Benchmark for distorted inverse spinel LiCuVO4

Band gap
- calculated, PBE0: 4.26 eV
- calculated, hybrid DFT (HSE06): 3.32 eV
- calculated, DFT (PBEsol): 0.49 eV
- calculated, PBE+D3: 0.53 eV
- calculated, DFT (PBE): 0.25 eV
- calculated, r2SCAN+D3: 0.98 eV
- calculated, PBE+U: 0.80 eV
- calculated, r2SCAN+rVV10: 0.99 eV
- calculated, DFT-LDA: 0.26 eV
- calculated, DFT (r2SCAN): 1.08 eV
- calculated, r2SCAN0: 4.48 eV
- calculated, r2SCAN+U: 1.13 eV
- calculated, r2SCAN+D4: 1.03 eV
- calculated, HSEsol: 3.27 eV
- lab: 2.15 eV (optical gap, single crystal, along b, ellipsometry on cooling)

Curie-Weiss temperature
- calculated, r2SCAN+U: 10 K
- lab: -30 K (orthorhombically distorted spinel, fit above 100 K)
- lab: -15 K (orthorhombically distorted inverse spinel)

Net moment
- calculated, DFT (PBEsol): 0.143 μB/atom
- calculated, DFT (r2SCAN): 0 μB/atom
- calculated, PBE+U: 0.143 μB/atom
- calculated, r2SCAN0: 0.143 μB/atom
- calculated, DFT (PBE): 0.143 μB/atom
- calculated, r2SCAN+U: 0 μB/atom
- calculated, hybrid DFT (HSE06): 0.143 μB/atom
- lab: 0.1643 μB (saturation moment per atom, single crystal, in a saturating field, along c, 1.3 K, pulsed-field magnetisation)

Static dielectric constant
- calculated, HSE06+D3: 11.7
- calculated, r2SCAN+U, with HSE06's ε∞: 12
- calculated, DFT (PBEsol): 15.2
- calculated, r2SCAN, with HSE06's ε∞: 11.8
- calculated, HSEsol: 12.3
- calculated, r2SCAN+D3, with HSE06's ε∞: 11.1
- calculated, r2SCAN+rVV10, with HSE06's ε∞: 11.2
- calculated, revPBE+D3: 14.1
- calculated, PBE+D3: 14.6
- calculated, r2SCAN and HSE06: 11.8
- calculated, r2SCAN+D4, with HSE06's ε∞: 11.4
- calculated, hybrid DFT (HSE06): 14.5
- calculated, PBE0: 14.1
- calculated, DFT (PBE): 17.9
- lab: 7.4 (single crystal, along a, 2 K, linear background of quasi-static polarisation loops)

Volume
- calculated, r2SCAN+D4: 10.02 Å³/atom
- calculated, DFT (PBE): 10.73 Å³/atom
- calculated, MACE-MPA-0 (machine-learned potential): 10.76 Å³/atom
- calculated, B3LYP: 10.78 Å³/atom
- calculated, r2SCANh: 10.07 Å³/atom
- calculated, PBE0: 10.25 Å³/atom
- calculated, hybrid DFT (HSE06): 10.28 Å³/atom
- calculated, r2SCAN+U: 10.13 Å³/atom
- calculated, DFT (PBEsol): 10.06 Å³/atom
- calculated, r2SCAN+D3: 9.95 Å³/atom
- calculated, r2SCAN0: 9.96 Å³/atom
- calculated, PBE+U: 10.75 Å³/atom
- calculated, DFT (r2SCAN): 10.13 Å³/atom
- calculated, DFT-LDA: 9.59 Å³/atom
- lab: 10.29 Å³/atom (diffraction)